Task: estimate the AM05 result for a neutral vacancy on the La sublattice in LaK2RbBr6 in R3 (40 atoms per supercell).
Answer: net spin moment of the cell 2.998 μB and largest spin moment on one atom 0.355 μB

Task: estimate the TM result for the (10-11) surface of CaSn2Bi2 in R-3m (11.6 Å film).
Answer: density of states within about 0.2 eV of the Fermi level 0.465 states/eV per atom

Q: What does PBEsol+D3(BJ) give for Si-site P (site 2 of 2) in Ge9Si2C in P3m1 (1/6 substitution)?
A: The density of states within about 0.4 eV of the Fermi level is 0.159 states/eV per atom.

Q: What does GGA-PBEsol give for a thin (100)-oriented layer of SnAgPd4 (with a thickness of about 8 Å, orientation given in the ordered crystal's own axes)?
A: The density of states within about 0.2 eV of the Fermi level is 0.486 states/eV per atom.

Task: estimate the HSE06 result for Si-site Te in B20 ruthenium monosilicide (1/16 substitution).
Answer: calculated widest gap near the Fermi level 0.389 eV and calculated gap between filled and empty levels 0.000 eV
Experimentally, undoped RuSi (P213) has a band gap of 0.31 eV (activated resistivity).

Task: estimate the GGA-PBEsol result for Mg4ZrZn5 in P4/mmm (remark: doubtful).
Answer: density of states within about 0.2 eV of the Fermi level 0.329 states/eV per atom

Q: What does PBEsol+SOC give for a thin (0001)-oriented layer of Al (aluminum) (around 14 Å in thickness) (remark: doubtful)?
A: The density of states within about 0.2 eV of the Fermi level is 0.431 states/eV per atom.

Q: What does optB88-vdW give for Cu3Ag7(110) surface in P4/mmm (4.0 Å slab)?
A: The density of states within about 0.2 eV of the Fermi level is 0.287 states/eV per atom.

Task: estimate the r²SCAN result for La3P2 in R-3m.
Answer: density of states within about 0.2 eV of the Fermi level 0.900 states/eV per atom

Q: What does HSE06 give for Ni4SrP2(100) surface in Cmmm (9.7 Å slab)?
A: The calculated band gap is 0.00 eV.

Q: What does GGA-PBEsol give for ordered LaCuGe0.5Sn0.5 in P-6m2?
A: The bulk modulus is 79 GPa.

Task: estimate the HSE06 result for ordered BaPt2As0.25P0.75 in C222.
Answer: calculated band gap 0.00 eV

Q: What does GGA-PBEsol give for Sr-site Ba in Zn4Pt4Sr3 in I-43m (8.33% Ba-doped)?
A: The density of states within about 0.4 eV of the Fermi level is 0.355 states/eV per atom.

Q: What does r2SCAN+rVV10 give for ScPt3Al2 in P63/mmc?
A: The density of states within about 0.4 eV of the Fermi level is 0.260 states/eV per atom.

Q: What does BEEF-vdW give for a neutral vacancy on the Al sublattice in Al2VCl8 in C2/c (44 atoms per supercell)?
A: The net spin moment of the cell is 9 μB and the largest spin moment on one atom is 2.539 μB.

Task: estimate the LDA result for a neutral Si vacancy (site 2 of 5) in Si5C7 in Pmm2 (48-atom cell).
Answer: density of states within about 0.4 eV of the Fermi level 0.021 states/eV per atom